## zinc-blende BP (space group F-43m, No. 216), +3% biaxial strain in the (001) plane
DFT-PBE results
lowest optical phonon at the zone centre (negative if imaginary): 760.1 cm⁻¹

## Co3NiSi8 (space group R-3m)
PW91 results
volume: 13.0 Å³/atom

## Ga2NbTi (space group Pmmm, No. 47), -2.25% biaxial strain in the (001) plane
DFT (LDA) results
strain normal to the (001) plane: 1.919 %

## Mg2CaSb2 (space group P-3m1, No. 164), on the lattice of CaMg2Bi2
DFT-PBE results
mean electron effective mass: 0.30 m_e

## ZnSn2CuO4 (space group P4mm, No. 99)
r²SCAN+rVV10 results
volume: 14.1 Å³/atom

## W6CdSiSe6 (space group P-6)
LAK results
density of states within about 0.4 eV of the Fermi level: 0.305 states/eV per atom

## ordered Bi2Se1.5Te1.5, two-dimensional structure
revTPSS results
remark: doubtful
ionization energy: 5.52 eV

## RuMg3C4 (space group Immm, No. 71)
MACE-MPA-0 (machine-learned potential) results
lowest optical phonon at the zone centre (negative if imaginary): -64.85 cm⁻¹

## PtNiCu6 (space group P4/mmm), +3% biaxial strain in the (001) plane
PET-OMat-S (machine-learned potential) results
energy relative to the unstrained cell: 6.696 meV/atom
mean in-plane stress, positive in tension: 2.617 GPa

## GeBi2Te4, two-dimensional structure
DFT-PBEsol results
remark: doubtful
ionization energy: 4.70 eV

## PbS (space group Fm-3m, No. 225), on the lattice of PbSe
GW (G₀W₀@PBE) results
computed band gap: 0.96 eV
experimental value: unstrained PbS (NaCl type, Fm-3m): band gap = 0.42 eV

## SnF4 (space group I4/mmm), +0.8% biaxial strain in the (001) plane
r²SCAN+D3(BJ) results
volume: 13.0 Å³/atom
experimental value: unstrained SnF4 (I4/mmm): volume = 13.01 Å³/atom (diffraction)

## TiWTa4C6 (space group C2/m, No. 12), -2.4% biaxial strain in the (100) plane
DFT-r2SCAN results
volume: 10.5 Å³/atom

## ordered CuIn0.5Ga0.5O2 (space group Imm2, No. 44)
DFT-r2SCAN results
formation energy: -1.41 eV/atom

## PbLi8O6 (space group R-3, No. 148)
DFT-r2SCAN results
remark: doubtful
hole mass (harmonic mean over directions): 1.586 m_e

## ilmenite-type MgSiO3, -1.5% biaxial strain in the (0001) plane
HSE06+D3(BJ)-ATM results
computed band gap: 8.37 eV
experimental value: unstrained MgSiO3 (enstatite, Pbca): band gap = 8.8 eV (300 K, normal-incidence specular reflectance)